First-principles data

Within PET-OMAD-S (machine-learned potential), Sb4N5 [I4/m, #87] (remark: without LO-TO splitting) is found to have a top zone-centre optical mode of 448 cm^-1.
SnMoS4 [P-6m2] (+3% uniaxial strain along [0001]) was studied in PET-OMat-S+D3(BJ) (machine-learned potential) (remark: without LO-TO splitting), where its top zone-centre optical mode equals 414 cm^-1.
Within MACE-MPA-0 (machine-learned potential), PdIrSi2 [P21/m] (remark: without LO-TO splitting) is found to have a top zone-centre optical mode of 381 cm^-1.
wurtzite zinc monoxide [P6_3mc, #186] (uniaxial strain ∥ [1-100]: -1.6%) was studied in Tersoff (force field) (remark: without LO-TO splitting), where its top zone-centre optical mode equals 708 cm^-1. When ZnO (P63mc) is measured, the highest zone-centre phonon is 552 cm⁻¹ (the silent B1 mode, at 10 K, by inelastic neutron scattering, on a single crystal).
Within GGA-PBE, ordered Si0.5Sn0.5 [R-3m, #166] ((11-20) biaxial strain, ε∥ = +2%, ε⊥ = 0) (remark: without LO-TO splitting) is found to have a top zone-centre optical mode of 409 cm^-1.
Within DFT-LDA, AgIn [C2/m, #12] (ε_biax = +3% in the (001) plane) (remark: without LO-TO splitting) is found to have a top zone-centre optical mode of 169 cm^-1.
DyLaNi2C4 [Amm2, #38] was studied in SevenNet-l3i5 (machine-learned potential) (remark: without LO-TO splitting), where its top zone-centre optical mode equals 1341 cm^-1.
Within r2SCAN meta-GGA, ordered Cd0.125Zn0.875S [P3m1, #156] (remark: without LO-TO splitting) is found to have a top zone-centre optical mode of 348 cm^-1.
Within PET-OMat-S+D3(BJ) (machine-learned potential), ε-cobalt monosilicide ((001) biaxial strain, ε∥ = -4.5%, ε⊥ = 0) (remark: without LO-TO splitting) is found to have a top zone-centre optical mode of 540 cm^-1. Experimentally, unstrained CoSi (P213) has a highest zone-centre phonon of 420 cm⁻¹ (single crystal, infrared reflectivity).
Within GGA-PBEsol, CuAu-ordered Ga0.5Al0.5N (remark: without LO-TO splitting) is found to have a top zone-centre optical mode of 687 cm^-1.
K4HF3 [P4/mmm, #123] was studied in SevenNet-0 (machine-learned potential) (remark: without LO-TO splitting), where its top zone-centre optical mode equals 695 cm^-1.
trilithium antimonide [Fm-3m, #225] (in the Li3Bi lattice) was studied in PET-OMat-S (machine-learned potential) (remark: without LO-TO splitting), where its top zone-centre optical mode equals 299 cm^-1.
Within GGA-PBE, cuprite (red copper oxide) (remark: without LO-TO splitting) is found to have a top zone-centre optical mode of 619 cm^-1. Experiment gives it a highest zone-centre phonon of 79 meV (Γ4- (Γ15-) mode).
magnesium diiodide [R-3m, #166] (ε_biax = -1.6% in the (0001) plane) was studied in vdW-DF (remark: without LO-TO splitting), where its top zone-centre optical mode equals 280 cm^-1.
Ti3Nb3Ga2 [Pmm2, #25] was studied in PET-MAD-S 1.6 (machine-learned potential) (remark: without LO-TO splitting), where its top zone-centre optical mode equals 295 cm^-1.
Within GGA-PBE, Li2BiNbO6 [Amm2] (remark: without LO-TO splitting) is found to have a top zone-centre optical mode of 843 cm^-1.